TiC [P63mc] | PBE0 | calculated smallest valence-to-conduction band gap at the same k-point 1.649 eV
Hf5CN4 [C2/m, #12] | PBE | shortest Hf nearest-neighbour distance 2.245 Å | distance from Hf to its farthest first-shell neighbor 2.313 Å
InPO4 [Pnma, #62], +2.4% uniaxial strain along [010] | r²SCAN | distance from In to its farthest first-shell neighbor 2.312 Å | mean ε_trans -0.591 %
MoWO5 [I4mm, #107] | PBEsol | density of states within about 0.2 eV of the Fermi energy 0.406 states/eV per atom
ScAl3O6 [P-3m1, #164], at 8 GPa | PBE (remark: without LO-TO splitting) | top zone-centre optical mode 775 cm^-1
MgMnPCl [R3m] | PBE+D3(BJ) (remark: not the ground state) | magnetic moment 1.08 μB/atom
Li3AuO [Pm-3m] | PBE | Poisson's ratio (Voigt–Reuss–Hill average) 0.238 | vL (polycrystal) 3.921 km/s | transverse wave speed cT in a polycrystalline solid 2.300 km/s | Debye temperature (elastic) 327.3 K
ZrO2 [Pca21], -0.5% biaxial strain in the (001) plane | r²SCAN | hole eff. mass (directional harmonic avg.) 1.957 m0 | E_strain 0.782 meV atom⁻¹ | average of the two in-plane principal stresses (tension taken as positive) -2.245 GPa
Sr2CuO2I2, sheet | PBE (remark: doubtful) | density of states within about 0.2 eV of the Fermi energy 0.141 states/eV per atom
B2NP [P3m1, #156] | PBE | mean atomic volume 8.8 Å^3/atom
HgZnTe2 [R3m, #160], +2% biaxial strain in the (0001) plane | PET-OMAD-S (machine-learned potential) (remark: without LO-TO splitting) | top zone-centre optical mode 173 cm^-1
Nb3ReS8 [R3m, #160] | TPSS (remark: doubtful: the gap is so narrow that the bands may be crossed or inverted) | calculated bandgap 0.11 eV
Ta2PdS6 [C2/m, #12], +3% uniaxial strain along [010], other dimensions held | PBE+D3(BJ) | density of states within about 0.2 eV of the Fermi energy 0.094 states/eV per atom | E_strain 9.039 meV atom⁻¹ | stress along the uniaxial loading direction (positive for tension) 5.295 GPa
TlSe [Fm-3m] | LDA | mean atomic volume 25.2 Å^3/atom [lab value: TlSe (I4/mcm): volume = 28.02 Å³/atom (diffraction)]
Li2Zn [P6/mmm, #191] | PBEsol | ρ_calc 2.973 g/cc | average nearest-neighbor distance 2.567 Å | length of lattice vector a 4.463 Å | unit-cell parameter c 2.567 Å | average distance from the Zn site to its 14 nearest neighbors 2.834 Å
InCl [Cmcm, #63] | HSE06@PBE | calculated smallest valence-to-conduction band gap at the same k-point 1.524 eV